Computed values

[BLYP] beta-Mo2Bi2O9: length of lattice vector a = 12.242 Å, cell parameter along the b axis = 11.177 Å, c-axis lattice parameter = 17.422 Å, ∠(a, c) = 134.53 deg
[GGA-PBE] cubic calcium titanium oxide: length of lattice vector a = 3.882 Å; vs expt.: a = 3.81 Å (perovskite (E2_1), indexed as cubic perovskite type)
[r²SCAN] BeAl2O4 (space group Pnma): length of lattice vector a = 9.403 Å, cell parameter along the b axis = 5.473 Å, c-axis lattice parameter = 4.422 Å; vs expt.: a = 9.402, b = 5.475, c = 4.426 Å (diffraction, on the paper's own axes)
[PBE+D3] diiron phosphide (space group P-62m): length of lattice vector a = 5.740 Å, c-axis lattice parameter = 3.396 Å; vs expt.: a = 5.864, c = 3.46 Å (C22 type, X-ray diffraction)
[GGA-PBEsol] MoSi2-type Al2Os: length of lattice vector a = 3.156 Å, c-axis lattice parameter = 8.296 Å; vs expt.: a = 3.162, c = 8.302 Å (MoSi2 type)
[LAK] CsCl-type CoHf: length of lattice vector a = 3.227 Å; vs expt.: a = 3.165 Å (primitive cubic, powder, mechanically alloyed)
[RPBE] zinc antimonate (space group P4_2/mnm): length of lattice vector a = 4.806 Å, c-axis lattice parameter = 9.465 Å; vs expt.: a = 4.66, c = 9.24 Å (tetragonal)
[rev-vdW-DF2] Ga3Sc5 (space group P6_3/mcm): length of lattice vector a = 8.049 Å, c-axis lattice parameter = 5.895 Å; vs expt.: a = 8.067, c = 6.036 Å (Si3Mn5 type)